DFT results

compound, space group, experimental value, method, remark, atomic volume [Å³ per atom]
ScSI, "Pmmn, no. 59", -, r2SCAN meta-GGA, -, 31.1
FeSb2O4, P42/mbc, volume = 15.58 Å³/atom (diffraction), PBE+D3, D3 may have made this false, 15.9
beta-pyrochlore CsOs2O6, -, -, optB88-vdW, -, 14.8
CaC2-type LuC2, -, -, BEEF-vdW, -, 13.1